crystal & space group & theory & V/N [Å³ per atom] & expt. \\
\hline
zinc-blende CdSe & #216 & PET-OMAD-S+D3(BJ) (machine-learned potential) & 27.3 & CdSe (P63mc): volume 28.05 Å³/atom (diffraction) \\